Simulation summary

| Compound | Space group | Case | experiment | Functional | Remark | Volume per atom [Å^3/atom] |
|---|---|---|---|---|---|---|
| Y2ReRu2 | Immm | - | - | DFT-LDA | - | 19 |
| C10H10Cl2CdN6O2 | P-1 | biaxially strained by +2.4% in the (001) plane | - | PET-OMat-S+D3(BJ) (machine-learned potential) | - | 11 |
| hexagonal tungsten carbide | P-6m2 | +1.2% [1-100] uniaxial strain | unstrained WC (P-6m2): volume = 10.38 Å³/atom (diffraction) | DFT-LDA | - | 10 |
| La2Pd3PtAgGa3 | Cm | - | - | r2SCAN meta-GGA | doubtful: it relaxed to a cell whose proportions differ from the given one's by over 8% | 20 |
| InAl2NSb2 | Cm | - | - | DFT-LDA | - | 22 |
| Hf3Pt2NiAl3 | P-62m | +1.6% uniaxial strain along [0001] | - | DFT (PBEsol) | - | 17 |
| EuCuSF | P4/nmm | +2% [001] uniaxial strain | unstrained EuCuSF (P4/nmm): volume = 16.85 Å³/atom (diffraction) | DFT (PBEsol) | - | 16 |
| CeY2In3 | P4/mmm | - | - | PET-OMat-S (machine-learned potential) | - | 27 |
| cubic potassium manganese chloride | - | biaxially strained by -3% in the (111) plane | - | r2SCAN meta-GGA | - | 24 |
| BaSrLiRuO6 | F-43m | - | - | r²SCAN+rVV10 | - | 12 |
| C5H5N3O | P-1 | pressure: 2 GPa | C5H5N3O (P-1) at ambient pressure: volume = 9.62 Å³/atom (122 K, diffraction) | rVV10 | - | 9 |
| Cu8SnGe | P422 | +0.5% uniaxial strain along [110] | - | PET-OMat-S (machine-learned potential) | - | 15 |
| columbite-type stannic oxide | - | - | SnO2 (P42/mnm): volume = 11.92 Å³/atom (diffraction) | DFT (PBEsol) | - | 12 |
| AgHg2GaS4 (silver mercury gallium sulfide) | I-42m | - | - | HSE06 hybrid DFT | - | 24 |
| CTe2 | Pbcn | - | - | HSE06+D3 | - | 39 |
| AgCu2Al5 intermetallic | Cm | - | - | HSE06 hybrid DFT | - | 15 |